{"formula": "hexagonal Rb2CdZnSb2", "sg": "P-6m2", "xc": "PBEsol0", "calculated smallest valence-to-conduction band gap at the same k-point [eV]": 1.301}
{"formula": "monoclinic La2CoRh2Ni", "sg": "C2/m", "xc": "PBEsol", "minimum optical phonon frequency ω_min at the Γ point (imaginary modes negative) [1/cm]": 86.70}
{"formula": "rhombohedral Ga4AlAs3Sb2", "sg": "R3m", "case": "+2.4% biaxial strain in the (10-10) plane", "xc": "r²SCAN", "energy relative to the unstrained structure [meV per atom]": 11.35, "average of the two in-plane principal stresses (tension taken as positive) [GPa]": 2.921}
{"formula": "tetragonal Fr2AsOCl4F", "sg": "I4mm", "case": "-2.4% uniaxial strain along [001]", "xc": "HSEsol", "remark": "without LO-TO splitting", "top zone-centre optical mode [1/cm]": 876}
{"formula": "chalcopyrite CuInTe2", "case": "-2% uniaxial strain along [100]", "xc": "HSE06", "calculated smallest valence-to-conduction band gap at the same k-point [eV]": 0.982, "energy relative to the unstrained structure [meV per atom]": 1.368, "tension-positive uniaxial stress [GPa]": -0.710, "expt.": "unstrained CuInTe2 (I-42d): band gap 1.06 eV"}
{"formula": "tetragonal LiSrP", "sg": "P4/nmm", "xc": "r²SCAN", "cell length a [Å]": 4.372, "cell parameter along the c axis [Å]": 6.822, "density ρ [g/cm^3]": 3.198, "mean nearest-neighbor separation [Å]": 2.790}
{"formula": "cubic double perovskite Sr2AlTaO6", "case": "+1.2% uniaxial strain along [001]", "xc": "PBEsol", "cell volume per atom [Å^3/atom]": 12}
{"formula": "trigonal AgCuAl", "sg": "P-3m1", "xc": "PBEsol", "remark": "without LO-TO splitting", "top zone-centre optical mode [1/cm]": 282}